DFT results

LDA predicts that carbon dioxide (#136) (at p = 4 GPa) (remark: without LO-TO splitting) has a highest optical phonon frequency at Γ of 2395 cm⁻¹. In experiments on CO2 (alpha-CO2 (cubic), Pa-3), the highest zone-centre phonon is 2344 cm⁻¹ (film, 65 K, infrared transmission spectroscopy).
PBEsol gives BaTeSe₂ (#99) ((001)-plane biaxial strain: -2%) a lowest optical-branch frequency at the BZ center (negative for an imaginary mode) of 35.58 cm⁻¹.
PBEsol+DMFT gives SrCu₂F₆ (#162) a maximum long-time d-shell magnetic moment in the paramagnetic phase of 0.961 μB and a max. d-shell μ_inst of 0.981 μB.
PET-OMAD-S (machine-learned potential) predicts that rock-salt gallium phosphide (#225) (remark: without LO-TO splitting) has a highest optical phonon frequency at Γ of 140 cm⁻¹. Measurements on GaP (zincblende, F-43m) find a highest zone-centre phonon of 365 cm⁻¹ (quoted experimental phonon frequency).
MVS gives CaCuF4 (P21/c) a largest on-site spin moment of 0.785 μB.
HSE06+D3 predicts that PS (C2/c) has a calculated band gap of 3.17 eV.
PBE0 gives Cd2Zn3S4Se (I-4m2) (on the lattice of Mg2Zn3S4Se) a calculated band gap of 3.12 eV.
r²SCAN+rVV10 gives Y₂Zn₂Te (#187) a formation enthalpy of -0.92 eV per atom.
PBEsol gives Tl₂HfBr₂I₄ (#12) a volume of 36.0 Å³ per atom.
AM05 gives BaMgAu₂ (#166) a DOS near EF (about ±0.2 eV) of 0.468 states/eV per atom, an average electron speed at the Fermi level of 6.344 10⁵ m/s, a polycrystalline shear modulus in the Voigt-Reuss-Hill approximation of 26.25 GPa, a Hill Young's modulus EH of 66.94 GPa, an elastic modulus C11 of 101.1 GPa and an elastic modulus C12 of 40.84 GPa.
GW (G0W0 from r²SCAN) gives Hg₂Be₄S₃Se₃ (#156) a calculated band gap of 2.14 eV.
rev-vdW-DF2 gives TlNaCdO₂ (#12) (remark: doubtful: it includes the strain energy of another functional's geometry) a formation enthalpy of -1.02 eV per atom.
r2SCAN predicts that TiFe₄Pd (#216) (remark: doubtful) has a DOS near EF (about ±0.2 eV) of 0.774 states/eV per atom, a spin polarisation in the vicinity of the Fermi level of -70.05 % and a largest on-site spin moment of 2.723 μB.
r²SCAN+rVV10 predicts that Hf₂RhCu₃ (#99) has a calculated band gap of 0.00 eV.
r²SCAN-L gives Ca₂RhN₂ (#139) a volume of 15.8 Å³ per atom.
HSE06 predicts that HfIn6 (Fm-3m) has a formation enthalpy of -0.06 eV per atom.